With DFT (PBEsol), we obtain for PdNi2Sn4 (P-1, #2) a DOS within ~0.4 eV of EF of 0.404 states/eV per atom.
With DFT-LDA, we obtain for the (100) surface plane of Cs2PbCl2At2 (I4/mmm, #139) (14.1 Å thin film) (remark: doubtful: it includes the strain energy of another functional's geometry) a specific surface energy of 0.19 J/m2.
Calculations on a neutral nickel-on-iron antisite (next to 3 Fe, 8 Ni and 1 Pd) in Fe4PdNi7 (P-1, #2) (24 atoms per supercell) with DFT (PBEsol) yield a DOS within ~0.4 eV of EF of 1.023 states/eV per atom, a spin polarization near EF of -54.44 %, a M_tot per cell of 28.91 μ_B and a largest local spin magnetic moment μ_spin of 2.748 μ_B.
With DFT (PBEsol), we obtain for the (0001) surface plane of Hf3ZrIn3 (P6_3/m, #176) (5.0 Å thin film) a workfunction of 4.05 eV.
With r²SCAN+rVV10, we obtain for titanium substituting for tin in rock-salt stannous telluride (site fraction 1/16) (remark: doubtful: the run may have ended in a false, metastable or unconverged electronic or spin state) a computed gap between the highest occupied and lowest unoccupied levels of 0.000 eV.
With DFT (PBEsol), we obtain for Ge substituting for Ga in In2GaAs2Sb (P-3m1) (1 in 4) a substitution energy E_sub of 0.25 eV.
With DFT (PBEsol), we obtain for the (101) surface plane of CoAu5 (P4/mmm, #123) (11.1 Å thin film) a workfunction of 5.12 eV.
With DFT (r2SCAN), we obtain for cesium substituting for barium (site 1 of 2) in barium metatitanate (BaTiO3) (C222_1, #20) (site fraction 1/6) a computed max. energy gap near EF of 1.740 eV and a computed gap between the highest occupied and lowest unoccupied levels of 0.343 eV. Experiment gives undoped BaTiO3 (perovskite, P4mm) a band gap of 3.3 eV (approximate).
Calculations on half-Heusler HfIrAs with LAK yield a volume per atom of 19.2 A^3/atom.
With DFT (PBEsol), we obtain for palladium substituting for arsenic in Cu3AsSe4 (I-42m, #121) (site fraction 1/4) a substitution energy E_sub of 0.07 eV.
Calculations on a (100)-oriented slab of La2Rh2Pd (ca. 9 Å thick, in the ordered crystal's own setting, outermost La sites occupied by Pr) with DFT (PBEsol) yield a workfunction of 3.42 eV.
With hybrid DFT (HSE06), we obtain for a neutral cadmium-on-zinc antisite in MgCd2ZnO4 (P2/m, #10) (32 atoms per supercell) a mean outward NN displacement Δr around the defect of 0.104 Å and a maximum host-atom displacement of 0.109 Å.
Calculations on the (101) surface plane of VPd5Cu4 (P4/mmm, #123) (11.8 Å thin film) with DFT (PBEsol) yield a workfunction of 4.69 eV.
Calculations on In4Al4S7I (P1, #1) (close dopant pair) with hybrid DFT (HSE06) yield a DOS within ~0.4 eV of EF of 0.050 states/eV per atom.
Calculations on yttrium substituting for scandium in a sheet of scandium(III) iodide (ScI3) (site fraction 1/8) with DFT (PBEsol) yield an E_vac − E_CBM of 4.07 eV.
With optPBE-vdW, we obtain for the neutral tin vacancy in Ba3Au9Sn2 (C2/m, #12) (28-atom host supercell, chemical potentials taken from the elemental phases) (remark: doubtful: it includes the strain energy of another functional's geometry) a formation energy E_f of 0.83 eV.
Calculations on zinc substituting for copper in YCuF6 (R-3, #148) (site fraction 1/4) with DFT (r2SCAN) yield a substitution energy E_sub of -0.48 eV.
Calculations on N substituting for O (site 2 of 2) in Na2TiTeO6 (R3) (1 in 18) with DSH yield a computed max. energy gap near EF of 4.403 eV, a computed gap between the highest occupied and lowest unoccupied levels of 4.403 eV, a M_tot per cell of 1 μ_B and a largest local spin magnetic moment μ_spin of 0.755 μ_B.
With hybrid DFT (HSE06), we obtain for BaSrPd2Te2 (Pc, #7) a computed bandgap of 0.87 eV.
With DFT (PBEsol), we obtain for the neutral tellurium vacancy (next to 3 Cd and 1 Hg) in Cd5HgS4Te2 (P1, #1) (24 atoms per supercell) a mean outward NN displacement Δr around the defect of -0.337 Å and a maximum host-atom displacement of 1.184 Å.
With DFT (r2SCAN), we obtain for titanium(IV) oxide(B) a computed max. energy gap near EF of 3.199 eV and a computed gap between the highest occupied and lowest unoccupied levels of 3.199 eV. In experiments on it, the band gap is 3.0 eV (TiO2 (B), n-type).
Calculations on a neutral Cu vacancy in HfPt6Cu (P4/mmm) (32-atom cell) with SOGGA yield a DOS within ~0.4 eV of EF of 0.810 states/eV per atom.
Calculations on the neutral hydrogen interstitial in Mg4RhCu3 (P4/mmm, #123) (32 atoms per supercell) with hybrid DFT (HSE06) yield a DOS within ~0.4 eV of EF of 0.314 states/eV per atom.
Calculations on germanium substituting for gallium in AgGaSTe (Cc, #9) (site fraction 1/8) with r²SCAN+SOC (remark: doubtful: it includes the strain energy of another functional's geometry) yield a substitution energy E_sub of 1.85 eV.
Calculations on Ti3TaPt2Al6 (Imm2) with hybrid DFT (HSE06) yield a DOS within ~0.4 eV of EF of 0.428 states/eV per atom.
Calculations on SnSiO4 (Pc, #7) with DFT (r2SCAN) yield a ΔHf of -2.24 eV per atom.
Calculations on NaBaSrO6At (F-43m) with PET-MAD-S 1.6+D3(BJ) (machine-learned potential) yield a bulk modulus B0 of 89 GPa.
Calculations on bismuth substituting for selenium in Mg4SeTe3 (R3m, #160) (site fraction 1/4) with PBE0-1/3 yield a computed gap between the highest occupied and lowest unoccupied levels of 1.936 eV, a M_tot per cell of 1 μ_B and a largest local spin magnetic moment μ_spin of 0.340 μ_B.
Calculations on a neutral Li interstitial in KMgH9C2O10 (P-1) (46-atom cell) with r²SCAN+D3(BJ)-ATM yield a computed max. energy gap near EF of 3.225 eV and a computed gap between the highest occupied and lowest unoccupied levels of 1.512 eV.
With DFT (r2SCAN), we obtain for post-perovskite CaRhO3 a crystallographic density Dx of 5.689 g/cm³, an average nearest-neighbor distance of 2.062 Å, a unit-cell parameter a of 3.114 Å, a b of 9.816 Å, a unit-cell edge length c of 7.295 Å and an avg. distance from Rh to its 6 NNs of 2.008 Å. Experiment gives it a = 3.101, b = 9.855, c = 7.264 Å (powder X-ray diffraction, on the paper's own axes).
With vdW-DF2, we obtain for tin substituting for cadmium in chalcopyrite cadmium germanium diarsenide (I-42d, #122) (site fraction 1/8) a computed gap between the highest occupied and lowest unoccupied levels of 0.000 eV.
With PET-OMAD-S (machine-learned potential), we obtain for Ti4Ir3 (P63/m) (remark: without LO-TO splitting) a highest phonon wavenumber at q = 0 (without LO–TO splitting) of 323 1/cm.